Computed values

Crystal & Space group & Case & Method & Remark & Result & experiment \\
\hline
fergusonite LaNbO$_{4}$ & C2/c, #15 & - & optB88-vdW & - & calculated width of the largest electronic gap close to E$_{F}$ 3.881 eV; calculated energy gap between occupied and unoccupied states 3.881 eV & band gap = 4.35 eV (monoclinic fergusonite, powder, UV-vis diffuse reflectance) \\
ZnMoO$_{4}$ & P2/c, #13 & Se$_{Zn}$ center, on 1 of 4 sublattice sites & HISS & - & calculated width of the largest electronic gap close to E$_{F}$ 2.915 eV; calculated energy gap between occupied and unoccupied states 2.915 eV; M$_{tot}$ per cell 2 μB & undoped ZnMoO4 (wolframite, P2/c): band gap = 3.22 eV \\
K$_{2}$BaSnI$_{6}$ & R3, #146 & - & HSE06 & - & calculated width of the largest electronic gap close to E$_{F}$ 3.635 eV; calculated energy gap between occupied and unoccupied states 3.635 eV & - \\
Cs$_{2}$TlSb & Imm2, #44 & - & mBEEF & - & calculated width of the largest electronic gap close to E$_{F}$ 0.241 eV; calculated energy gap between occupied and unoccupied states 0.241 eV & - \\
BaThP$_{2}$O$_{8}$ & C2/c, #15 & Ge$_{P}$ center, on 1 of 8 sublattice sites & HSE06 & - & calculated width of the largest electronic gap close to E$_{F}$ 5.016 eV; calculated energy gap between occupied and unoccupied states 2.248 eV; M$_{tot}$ per cell 1 μB; maximum local spin moment 0.697 μB & - \\
Mg$_{2}$SiO$_{4}$ & P$\bar{3}$m1, #164 & Ag$_{Si}$ center, on 1 of 4 sublattice sites & LAK & - & calculated width of the largest electronic gap close to E$_{F}$ 3.221 eV; calculated energy gap between occupied and unoccupied states 1.327 eV & undoped Mg2SiO4 (forsterite, Pnma): optical gap = 7.5 eV (single crystal, onset of absorption, possibly excitonic, band gap may be higher, optical transmission) \\
HgZn$_{3}$S$_{4}$ & P$\bar{4}$3m, #215 & Cl$_{S}$ center, x_Cl = 6.25% & HSE06 & - & calculated width of the largest electronic gap close to E$_{F}$ 2.231 eV; calculated energy gap between occupied and unoccupied states 0.000 eV & - \\
GeS2 & P42/nmc & Pt substituting for Ge, 1 in 8 & HSE06+D3(BJ) & - & calculated width of the largest electronic gap close to E$_{F}$ 0.709 eV; calculated energy gap between occupied and unoccupied states 0.469 eV & undoped GeS2 (phase not stated): band gap = 3.4 eV \\
TeOF2 & Pca21 & - & B3LYP & - & calculated width of the largest electronic gap close to E$_{F}$ 4.581 eV; calculated energy gap between occupied and unoccupied states 4.581 eV & - \\
InGa$_{4}$N$_{5}$ & Cm, #8 & Al$_{Ga}$ center (site 3 of 4), on 1 of 12 sublattice sites & BEEF-vdW & - & calculated width of the largest electronic gap close to E$_{F}$ 1.256 eV; calculated energy gap between occupied and unoccupied states 1.256 eV & InGa4N5 (alloy, P63mc): band gap = 2.58 eV (film, 51 nm, band-edge photoluminescence peak) \\
MgZn3O4 & Pmc21 & - & HSE06 & - & calculated width of the largest electronic gap close to E$_{F}$ 3.041 eV; calculated energy gap between occupied and unoccupied states 3.041 eV & MgZn3O4 (alloy, P63mc): band gap = 3.83 eV (film, optical absorption) \\
BaCuPS$_{4}$ & I$\bar{4}$, #82 & Zn$_{Cu}$ center, on 1 of 4 sublattice sites & PBEsol & - & calculated width of the largest electronic gap close to E$_{F}$ 1.673 eV; calculated energy gap between occupied and unoccupied states 0.000 eV & - \\
6H-ZnS & - & Si$_{S}$ center (site 1 of 3), on 1 of 24 sublattice sites & r2SCAN+D3(BJ) & doubtful: the moment doesn't fit the electron count, so bands are partly filled on this k-mesh & calculated width of the largest electronic gap close to E$_{F}$ 1.219 eV; calculated energy gap between occupied and unoccupied states 0.000 eV & undoped ZnS (6H, P63mc): band gap = 3.84 eV \\
zincblende GaN & - & - & DD-RSH-CAM & - & calculated width of the largest electronic gap close to E$_{F}$ 3.529 eV; calculated energy gap between occupied and unoccupied states 3.529 eV & band gap = 3.24 eV (zincblende, 300 K, direct) \\
Cd$_{7}$Se$_{3}$Te$_{4}$ & R3m, #160 & As$_{Te}$ center (site 1 of 4), on 1 of 12 sublattice sites & HSE06 & doubtful & calculated width of the largest electronic gap close to E$_{F}$ 0.872 eV; M$_{tot}$ per cell 0.000 μB; maximum local spin moment 0.000 μB & - \\
Ca$_{2}$Al$_{2}$O$_{5}$ & Ima2, #46 & Bi$_{Ca}$ center, on 1 of 8 sublattice sites & PBEsol+D3(BJ) & - & calculated width of the largest electronic gap close to E$_{F}$ 2.276 eV; calculated energy gap between occupied and unoccupied states 0.639 eV & - \\
BaMgAg2V2O8 & P-3 & - & B1WC & - & calculated width of the largest electronic gap close to E$_{F}$ 4.166 eV; calculated energy gap between occupied and unoccupied states 4.166 eV & - \\
Mg$_{8}$C$_{8}$GeN$_{15}$ & C2/m, #12 & two widely spaced dopants & HSE06 & - & calculated width of the largest electronic gap close to E$_{F}$ 1.746 eV; calculated energy gap between occupied and unoccupied states 1.106 eV; M$_{tot}$ per cell 2 μB; maximum local spin moment 0.302 μB & - \\
MgZrTa$_{2}$O$_{8}$ & P2, #3 & - & AK13 & - & calculated width of the largest electronic gap close to E$_{F}$ 4.399 eV; calculated energy gap between occupied and unoccupied states 4.399 eV & - \\
AgZn2AlO4 & I-42m & - & r2SCAN+rVV10 & - & calculated width of the largest electronic gap close to E$_{F}$ 0.731 eV; calculated energy gap between occupied and unoccupied states 0.731 eV & - \\
Mg3BN3 & P4/mmm & Fe substituting for B, 1 in 8 & HSE12 & - & calculated width of the largest electronic gap close to E$_{F}$ 2.218 eV; calculated energy gap between occupied and unoccupied states 0.000 eV; M$_{tot}$ per cell 1 μB & - \\
Cd$_{8}$Se$_{7}$Te & Pm, #6 & - & PBEsol & - & calculated width of the largest electronic gap close to E$_{F}$ 0.490 eV; calculated energy gap between occupied and unoccupied states 0.490 eV & - \\
InGa$_{3}$N$_{4}$ & P3m1, #156 & neutral V$_{Ga}$ center (site 1 of 6), supercell size: 48 atoms & vdW-DF-C09 & doubtful: the moment doesn't fit the electron count, so bands are partly filled on this k-mesh & calculated width of the largest electronic gap close to E$_{F}$ 0.294 eV; calculated energy gap between occupied and unoccupied states 0.000 eV & In0.25Ga0.75N (alloy, wurtzite, P63mc): band gap = 2.71 eV (film, spectroscopic ellipsometry) \\
Ba$_{2}$Cd$_{2}$Sb$_{3}$ & C2/m, #12 & - & r2SCAN & - & calculated width of the largest electronic gap close to E$_{F}$ 0.245 eV; calculated energy gap between occupied and unoccupied states 0.245 eV & - \\